First-principles data

1. MgCrO4 (I41/amd): DFT-PBEsol volume 11.2 Å³ per atom [measured: MgCrO4 (Cmcm): volume = 11.78 Å³/atom (diffraction)]
2. GaAlAsSb (P3m1), +1% biaxial strain in the (0001) plane: PET-OMAD-S (machine-learned potential) energy relative to the unstrained cell 1.924 meV/atom, mean in-plane stress, positive in tension 1.197 GPa
3. LiIrSc2 (Fm-3m): SevenNet-0 (machine-learned potential) volume 17.6 Å³ per atom
4. WPI, two-dimensional crystal, lattice parameters set to WPBr values: hybrid DFT (HSE06) (remark: doubtful: the step to a band edge, which was taken from another method's bands, may not hold here) electron affinity 5.75 eV
5. InGaPAs (R3m): DFT-PBEsol volume 24.1 Å³ per atom
6. WMoRu6 (P-6m2), under biaxial strain of +3% in the (0001) plane: PET-OMat-S (machine-learned potential) energy relative to the unstrained cell 37.95 meV/atom, mean in-plane stress, positive in tension 13.31 GPa
7. wurtzite InSb (P63mc): PBE+D3(BJ) (remark: doubtful) elastic constant C44 15.14 GPa, Poisson's ratio (Hill average) 0.316, Vickers hardness (empirical estimate) 2.635 GPa, longitudinal speed of sound in a polycrystal 3.401 km/s, transverse speed of sound in a polycrystal 1.765 km/s, elastic Debye temperature 179.7 K [measured: InSb (F-43m): Poisson's ratio = 0.298 (isotropic average of measured elastic constants), longitudinal speed of sound = 3.8 km/s, transverse speed of sound = 1.91 km/s (293 K); InSb (sphalerite, F-43m): Knoop hardness = 2.2 GPa (25 g load), Debye temperature = 204 K (300 K)]
8. Ce3TaO6Cl3 (P63/m), +0.8% biaxial strain in the (0001) plane: DFT-PBEsol lattice constant a 9.235 Å, lattice constant c 5.317 Å, density 6.796 g/cm³, mean distance to the nearest neighbour 2.295 Å, shortest distance from Ce to its first shell of neighbours 2.317 Å, longest distance from Ce to its first shell of neighbours 2.593 Å [measured: unstrained Ce3TaO6Cl3 (P63/m): a = 9.317, c = 5.356 Å (diffraction)]
9. Mg2Pd3O8 (P63mc), +2.25% shear, axes [1-100] and [0001]: PBE0@PBE calculated smallest direct gap 3.216 eV
10. Co2PdNi2 (R-3m), +2% biaxial strain in the (0001) plane, other dimensions held: DFT-PBE net magnetic moment 1.05 μB per atom
11. Ti2Ga2SnGe (P4mm), under biaxial strain of -3.6% in the (001) plane: r²SCAN+rVV10 density of states within about 0.2 eV of the Fermi level 0.471 states/eV per atom
12. TaNbC2 (R-3m), under biaxial strain of +2.4% in the (0001) plane: DFT-PBE volume 11.6 Å³ per atom
13. YSi2TaO8 (I-4m2): MACE-MPA-0 (machine-learned potential) shear modulus (Hill average) 85.98 GPa, Young's modulus (Hill average) 224.8 GPa, elastic constant C11 352.9 GPa, elastic constant C12 68.91 GPa, elastic constant C13 122.8 GPa, elastic constant C33 438.3 GPa
14. W3AlC2 (P63/mmc), -0.8% strain applied along the [0001] axis: DFT-PBEsol mean transverse strain 0.246 %
15. Hf4IrNi (F-43m): DFT-PBE volume 18.8 Å³ per atom
16. ZrMo3Fe3Si6 (Cmm2), at 10 GPa: DFT-PBE (remark: not the ground state) density of states within about 0.4 eV of the Fermi level 0.656 states/eV per atom, spin polarisation near the Fermi level -9.24 %, largest spin moment on one atom 1.838 μB
17. SrLiSn (P63/mmc), under biaxial strain of +1% in the (0001) plane: DFT-PBEsol volume 27.8 Å³ per atom
18. CsCaIBr2 (P4/mmm): hybrid DFT (HSE06) calculated band gap 5.27 eV
19. WTe2, two-dimensional crystal: HSE06@PBE (remark: doubtful: the step to a band edge, which was taken from another method's bands, may not hold here) ionization potential 4.83 eV
20. Cd3Hg3S4Se2 (Cm), +1.6% strain applied along the [100] axis: Stillinger-Weber (force field) energy relative to the unstrained cell 1.621 meV/atom, uniaxial stress, positive in tension 1.255 GPa
21. B2 TaRu (Pm-3m): DFT-PBE volume 16.0 Å³ per atom [measured: volume = 16.19 Å³/atom (diffraction)]
22. Pb3WO5BrCl (Cmcm): DFT (r2SCAN) mean electron effective mass 1.87 electron masses
23. WC3O8 (C2), P = 4 GPa: DFT-PBEsol longest distance from W to its first shell of neighbours 1.980 Å, change in volume -3.240 %
24. Hf2ZrGeO8 (Pm): DFT-PBEsol volume 11.1 Å³ per atom